Simulation summary

With r2SCAN+SOC, we obtain for mobile electrons in AgYP$_2$S$_6$ in P$\bar{3}$1c a highest power factor over relaxation time (300 K) of 19 ×10¹⁰ W/(m K² s), a highest power factor over relaxation time (600 K) of 34 ×10¹⁰ W/(m K² s) and a highest power factor over relaxation time (900 K) of 41 ×10¹⁰ W/(m K² s).

Calculations on Zr2TiS6 in C2/m (at 300 K) with r2SCAN+rVV10 yield a lattice thermal conductivity (a) of 2.7 W/(m K), a lattice thermal conductivity (b) of 5.4 W/(m K) and a lattice thermal conductivity (c) of 3.8 W/(m K).

Calculations on UGeO4 in I41/a with r2SCAN+U yield a rms displacement along one axis at 0 K (U) of 0.026 Å, a rms displacement along one axis at 0 K (Ge) of 0.034 Å and a rms displacement along one axis at 0 K (O) of 0.056 Å.

Calculations on WCoCa$_2$O$_6$ in P2$_1$/c with r2SCAN+U and HSE06 yield a strongest infrared line of 581 cm-1, a strongest infrared line's intensity of 1225 km/mol, a total infrared intensity of 10626 km/mol and a highest polar longitudinal frequency of 764 cm-1.

Calculations on Ruddlesden-Popper dicalcium manganate in I4$_1$/acd with r2SCAN+U and HSE06 yield a strongest infrared line of 616 cm-1, a strongest infrared line's intensity of 2797 km/mol, a total infrared intensity of 8980 km/mol and a highest polar longitudinal frequency of 829 cm-1.

With r2SCAN+SOC, we obtain for electrons in YAl3O6 in C2/c a Seebeck coefficient at 600 K (doping 1e+18 per cm³) of -499 μV/K, a Seebeck coefficient at 600 K (doping 1e+19 per cm³) of -304 μV/K, a Seebeck coefficient at 600 K (doping 1e+20 per cm³) of -129 μV/K and a Seebeck coefficient at 600 K (doping 1e+21 per cm³) of -29 μV/K.

Calculations on FeIrBr6 in P-31c (at 600 K) with r2SCAN+U+rVV10 yield a lattice thermal conductivity (a) of 1.7 W/(m K), a lattice thermal conductivity (b) of 1.7 W/(m K) and a lattice thermal conductivity (c) of 0.39 W/(m K).

Calculations on mobile electrons in beta-gallium(II) sulfide in P6$_3$/mmc with HSE06+SOC yield a Seebeck coefficient at 600 K (doping 1e+18 per cm³) of -632 μV/K, a Seebeck coefficient at 600 K (doping 1e+19 per cm³) of -434 μV/K, a Seebeck coefficient at 600 K (doping 1e+20 per cm³) of -241 μV/K and a Seebeck coefficient at 600 K (doping 1e+21 per cm³) of -83 μV/K.

With HSE06+SOC, we obtain for holes in the valence band of SrGeTeO$_6$ in P312 (remark: The holes are so heavy that they may hop rather than move in bands, which the calculation assumes) a highest power factor over relaxation time (300 K) of 19 ×10¹⁰ W/(m K² s), a highest power factor over relaxation time (600 K) of 20 ×10¹⁰ W/(m K² s) and a highest power factor over relaxation time (900 K) of 20 ×10¹⁰ W/(m K² s).

With r2SCAN+SOC, we obtain for InAg$_2$BS$_4$ in I$\bar{4}$ a undoped Seebeck coefficient (900 K) of -560 μV/K.

Calculations on barium oxide in P6$_3$/mmc with r2SCAN+rVV10 yield an energy above hull of 69 meV/atom, a cohesive energy of 5.30 eV/atom and a density of 5.19 g/cm³. Experiment gives BaO (Fm-3m) a cohesive energy of 5.04 eV per atom (with the zero-point motion left in, extrapolated to 0 K, from enthalpies of formation and atomisation). Experiment gives BaO (halite, Fm-3m) a density of 6.09 g/cm³ (calculated from molar volume).

With HSE06+SOC, we obtain for holes in the valence band of SnPdAg$_2$F$_8$ in P$\bar{1}$ (remark: The holes are so heavy that they may hop rather than move in bands, which the calculation assumes) a Seebeck coefficient at 900 K (doping 1e+18 per cm³) of 824 μV/K, a Seebeck coefficient at 900 K (doping 1e+19 per cm³) of 625 μV/K, a Seebeck coefficient at 900 K (doping 1e+20 per cm³) of 427 μV/K and a Seebeck coefficient at 900 K (doping 1e+21 per cm³) of 224 μV/K.